Q: What does SevenNet-l3i5 (machine-learned potential) give for Bi2RuFeO6 [#146] (under biaxial strain of -3% in the (0001) plane)?
A: The volume is 13 Å^3/atom.

Q: What does r2SCAN+SOC give for GaAl2AsSb2 [#8]?
A: The volume is 27 Å^3/atom.

Q: What does PET-MAD-S 1.6 (machine-learned potential) give for TaAs [P-6m2] (-1.5% biaxial strain in the (0001) plane)?
A: The volume is 17 Å^3/atom.

Task: estimate the BLYP result for CaF2 [#225].
Answer: volume 14 Å^3/atom
In experiments on CaF2 (Fm-3m), the volume is 13.59 Å³/atom (diffraction).